Simulation summary

At the MACE-MPA-0 (machine-learned potential) level, SbCoS3 (space group P4mm, #99) (remark: doubtful: it includes the strain energy of another functional's geometry) shows an E_f of -0.08 eV per atom. According to DFT-PBEsol, In3CuNi (space group P3m1, #156) (-1% [1-100] uniaxial strain) has an atomic volume of 17.9 Å³ per atom. At the DFT-r2SCAN level, Zn3S2Se (space group I-4m2) (-1% biaxial strain in the (001) plane) shows an atomic volume of 20.4 Å³ per atom. According to PET-OMat-S+D3(BJ) (machine-learned potential), ordered Cd0.5Hg0.5I2 (space group P-4m2, #115) (remark: without LO-TO splitting) has a highest-frequency Γ mode without LO–TO splitting of 160 cm-1. At the PET-OMat-S (machine-learned potential) level, WHfO4 (space group Pmn2_1, #31) (remark: doubtful: it relaxed to a cell whose proportions differ from the given one's by over 8%) shows an atomic volume of 12.5 Å³ per atom. According to WC, TaAlPb2O6 (space group P4/mmm, #123) has a calculated band-gap energy of 1.41 eV. At the DFT-PBEsol level, VZrSi2 (space group Cmmm, #65) shows a calculated band-gap energy of 0.00 eV. At the DFT-HSE06 level, TaVO4 (space group Cmmm) shows a max. atomic spin moment m_s of 1.833 μ_B. At the MACE-MPA-0 (machine-learned potential) level, TaVC2 (space group P2/m, #10) shows a minimum optical phonon frequency ω_min at the Γ point (imaginary modes negative) of 102.4 cm-1. According to PBE+D3(BJ), CaMg2Bi2 (space group P-3m1) (+1% biaxial strain in the (0001) plane) has an electron band mass of 0.04 m0. According to DFT-PBEsol, Hf2SrBaO6 (space group P4/mmm, #123) ((001) biaxial strain, ε = -0.75%) has an atomic volume of 13.8 Å³ per atom. At the PET-OMAD-S+D3(BJ) (machine-learned potential) level, NaTaSeS (space group P-6m2) shows a bulk modulus B_0 of 83 GPa. According to DFT-PBEsol, PbSiS4 (space group I-4, #82) (at a pressure of 1.5 GPa) has an atomic volume of 23.4 Å³ per atom. According to DFT-PBE, InSc4Y3N8 (space group Pm, #6) has a cell parameter a of 5.780 angstrom, a cell parameter along the b axis of 3.324 angstrom, a c of 10.96 angstrom, a crystal density of 5.390 g/cc, an average nearest-neighbor distance ⟨d_NN⟩ of 2.288 angstrom and a lattice angle β of the conventional cell of 99.80 deg. At the DFT (LDA) level, ordered Sn0.25Ge0.75Te (space group Pm, #6) ((001) biaxial strain, ε = +2%) shows an atomic volume of 28.1 Å³ per atom. According to MACE-MPA-0 (machine-learned potential), rutile hafnium oxide has an E_f of -3.71 eV per atom. Experimentally, HfO2 (phase not stated) has a formation enthalpy of -1118 kJ/mol (298 K). According to MACE-MPA-0 (machine-learned potential), Ge3SSe2 (space group P-3m1) (remark: without LO-TO splitting) has a highest-frequency Γ mode without LO–TO splitting of 217 cm-1. At the SevenNet-0 (machine-learned potential) level, half-Heusler lanthanum platinum bismuthide (remark: without LO-TO splitting) shows a highest-frequency Γ mode without LO–TO splitting of 113 cm-1. According to DFT-r2SCAN, SnHfMg4O8 (space group P2/m, #10) has a calculated band-gap energy of 4.34 eV. At the AM05 level, ordered Mg0.4Zn0.6O (space group Cm, #8) ((001) biaxial strain, ε = -1%) shows an electron band mass of 0.25 m0. According to WC, SnAgCoMn (space group F-43m, #216) (+1.6% [111] uniaxial strain) has a total magnetic moment per atom of 1.04 μB per atom. At the DFT-PBEsol level, Fe2KAs2 (space group I4/mmm, #139) (+0.5% [100] uniaxial strain) shows a c of 13.83 angstrom, a crystal density of 5.291 g/cc, an average nearest-neighbor distance ⟨d_NN⟩ of 2.512 angstrom, a d_min(K–first shell) of 3.335 angstrom, a distance from potassium to the furthest atom in its first coordination sphere of 3.927 angstrom and an average lateral strain of -0.198 %. In the lab, unstrained Fe2KAs2 (I4/mmm) shows a = 3.825, c = 13.785 Å (1.7 K, neutron powder diffraction). At the PET-OMAD-S (machine-learned potential) level, a nanosheet of Nb3S5Se shows an E_f of -1.07 eV per atom. According to PET-OMat-S (machine-learned potential), PbSi7C8 (space group R3m, #160) ((0001) biaxial strain, ε = -0.5%) has an energy relative to the unstrained structure of 0.870 meV/atom and an average in-plane normal stress (+ tensile, − compressive) of -2.438 GPa.